First-principles data

HSE06 run on Ta4MoW5 [P4/mmm] finished: enthalpy of formation = -0.10 eV/atom
r2SCAN+D4 run on InGaAlSb3 [Cc] finished: enthalpy of formation = -0.22 eV/atom
HSE06 run on La2Sb [P4/nmm] finished: enthalpy of formation = -1.04 eV/atom [expt.: La2Sb (I4/mmm): formation enthalpy = -293.8 kJ/mol (300 K, direct-reaction isoperibol calorimetry)]
WC run on Rb2LiSbCl6 [Fm-3m] (remark: doubtful: it includes the strain energy of another functional's geometry) finished: enthalpy of formation = -1.57 eV/atom
HSE06 run on stannite BeCu2SnS4 finished: enthalpy of formation = -0.61 eV/atom
PET-MAD-S 1.6 (machine-learned potential) run on GaAl6N3P4 [R3m] finished: enthalpy of formation = -0.66 eV/atom
r²SCAN run on PbZnSe2 [Cm] finished: enthalpy of formation = -0.63 eV/atom
PBEsol run on LaPtAsF [P4/nmm] finished: enthalpy of formation = -1.98 eV/atom
r2SCAN+SOC run on NaLiHg2I6 [Cm] finished: enthalpy of formation = -0.91 eV/atom
r²SCAN run on KGeAs [P63mc] finished: enthalpy of formation = -0.40 eV/atom
PBEsol run on CaZrTiPt2 [I-4m2] finished: enthalpy of formation = -0.77 eV/atom
r²SCAN run on MgLaScCd [F-43m] finished: enthalpy of formation = -0.19 eV/atom
r²SCAN run on InGa2Sb3 [Imm2] finished: enthalpy of formation = -0.23 eV/atom
PBEsol run on Ti2WC2Si [P6_3mc] finished: enthalpy of formation = -0.69 eV/atom
r²SCAN run on antiperovskite Co3PdN finished: enthalpy of formation = -0.04 eV/atom
PBEsol run on Mn8N [Fm-3m] (remark: doubtful) finished: enthalpy of formation = -0.20 eV/atom
AM05 run on M-yttrium orthotantalate [C2/c] (remark: doubtful: it includes the strain energy of another functional's geometry) finished: enthalpy of formation = -3.35 eV/atom [expt.: formation enthalpy = -2067 kJ/mol, or -3.571 eV/atom (powder, 298 K, oxide melt solution calorimetry)]
PBEsol run on BaSr2GaO [P4/mmm] finished: enthalpy of formation = -1.24 eV/atom
rev-vdW-DF2 run on Nb3Ir [Pm-3n] finished: enthalpy of formation = -0.40 eV/atom
HSE06 run on In4NPAs2 [P3m1] finished: enthalpy of formation = -0.06 eV/atom
r²SCAN run on LiVN2 [I-42d] finished: enthalpy of formation = -1.00 eV/atom
SCAN+rVV10 run on VNbRh6 [P4/mmm] (remark: doubtful: it includes the strain energy of another functional's geometry) finished: enthalpy of formation = -0.52 eV/atom
HSE06 run on LaRhIn5 [P4/mmm] finished: enthalpy of formation = -0.61 eV/atom
r2SCAN+SOC run on HfNb2VN4 [P3m1] finished: enthalpy of formation = -1.35 eV/atom